Calculated properties

With GGA-PBEsol, we obtain for tetragonal BaCuO₅RuY [P4mm] (+0.8% (001) biaxial strain) a cell volume per atom of 12.7 A^3/atom.

Calculations on trigonal As₂BaPt₂Sr [P-3m1] ([11-20] axis strained uniaxially by -3%) with PET-OMAD-S (machine-learned potential) yield a cell volume per atom of 24.2 A^3/atom.

Calculations on trigonal CdSe₂Zn [P3m1] with LDA yield a cell volume per atom of 24.6 A^3/atom.

With MACE-MPA-0 (machine-learned potential), we obtain for orthorhombic Si₂WZr [Pmc2₁] a cell volume per atom of 15.8 A^3/atom.

With GGA-PBE, we obtain for orthorhombic CSnTiV [Pmm2] (under 10 GPa) a cell volume per atom of 16.0 A^3/atom.

With GGA-PBEsol, we obtain for orthorhombic Br₂Cl₄K₂Os [Imm2] (under 1.5 GPa) a cell volume per atom of 24.9 A^3/atom.

With vdW-DF, we obtain for tetragonal I₃Na [I4/mmm] a cell volume per atom of 43.8 A^3/atom.

Calculations on TiTaSnSe6 [P3m1] (at 4 GPa) with vdW-DF-C09 yield a cell volume per atom of 21.4 A^3/atom.

With PET-OMat-S (machine-learned potential), we obtain for tetragonal O₅RuW [I4mm] (under 6 GPa) a cell volume per atom of 16.5 A^3/atom.

With rVV10, we obtain for cubic Ag₂CuSn [Fm-3m] a cell volume per atom of 18.3 A^3/atom.

Calculations on monoclinic NbPtSe₄ [P2/m] with PBE+D3(BJ) yield a cell volume per atom of 21.3 A^3/atom.

With GGA-PBEsol, we obtain for orthorhombic Hg₂STe [Pmmn] a cell volume per atom of 23.7 A^3/atom.

Calculations on rhombohedral AlInN₄Sc₂ [R-3m] (+1.2% (0001) biaxial strain) with GGA-PBEsol yield a cell volume per atom of 11.0 A^3/atom.

With MACE-MPA-0+D3(BJ) (machine-learned potential), we obtain for LiOH [Cmcm] a cell volume per atom of 7.6 A^3/atom. As measured, LiOH (P4/nmm) has a volume of 9.08 Å³/atom (diffraction).

With GGA-PBEsol, we obtain for In3Ga [Cmmm] (at 2 GPa) a cell volume per atom of 22.8 A^3/atom.

Calculations on monoclinic Ge₂O₈SiSn [C2/m] (67% unlike-species pairs, C2/m ordering) with r²SCAN yield a cell volume per atom of 9.6 A^3/atom.

With r²SCAN, we obtain for tetragonal SSe₂Zn₃ [I-4m2] ([001] axis strained uniaxially by -3%) a cell volume per atom of 21.3 A^3/atom.

Calculations on CsI [Fm-3m] (-1.5% biaxial strain in the (001) plane) with LAK yield a cell volume per atom of 56.7 A^3/atom. As measured, unstrained CsI (Pm-3m) has a volume of 47.62 Å³/atom (diffraction).

With GGA-PBE, we obtain for face-centered cubic iridium a cell volume per atom of 14.5 A^3/atom. In the lab, it shows a volume of 14.15 Å³/atom (diffraction).

With GGA-PBE, we obtain for HfTiO4 [C2/m] (C2/m order with 75% unlike pairs) a cell volume per atom of 13.0 A^3/atom.

Calculations on beta′-ZnAg [Pm-3m] with GGA-PBE yield a cell volume per atom of 15.9 A^3/atom. Experiment gives it a volume of 15.72 Å³/atom (diffraction).

With r²SCAN, we obtain for triclinic C₄GeSi₆Sn [P1] (+0.5% (001) biaxial strain) a cell volume per atom of 13.8 A^3/atom.

With SevenNet-l3i5 (machine-learned potential), we obtain for rhombohedral Al₂BaO₆Zr [R32] (under 8 GPa) a cell volume per atom of 10.6 A^3/atom.

Calculations on trigonal As₂Ga₃P [P3m1] (33% unlike-species pairs, P3m1 ordering) with LDA yield a cell volume per atom of 21.5 A^3/atom.

Calculations on trigonal S₇SeSn₂Zr₂ [P3m1] with PBE+D3(BJ) yield a cell volume per atom of 22.7 A^3/atom.

Calculations on orthorhombic AlC₄Ta₃ [Cmmm] with MACE-MPA-0 (machine-learned potential) yield a cell volume per atom of 10.9 A^3/atom.

With GGA-PBEsol, we obtain for Mg2Zn3O5 [Imm2] (-2.25% biaxial strain in the (001) plane) a cell volume per atom of 11.7 A^3/atom.

Calculations on sulvanite Cu3VS4 [P-43m] with WC yield a cell volume per atom of 19.0 A^3/atom. When Cu3VS4 (P-43m) is measured, the volume is 19.59 Å³/atom (diffraction).

With GGA-PBEsol, we obtain for SrTi2B2O7 [R32] (+1.5% uniaxial strain along [11-20]) a cell volume per atom of 15.7 A^3/atom.

Calculations on orthorhombic AsGa₂P [Pmn2₁] ([010] axis strained uniaxially by +1.6%) with GFN1-xTB (tight binding) yield a cell volume per atom of 23.4 A^3/atom.

Calculations on rhombohedral Nb₂Ru₈TaTi [R3m] with r²SCAN yield a cell volume per atom of 15.3 A^3/atom.

With PET-MAD-S 1.6 (machine-learned potential), we obtain for orthorhombic AgMo₄ [Fmmm] ([010] axis strained uniaxially by -1.5%) a cell volume per atom of 16.0 A^3/atom.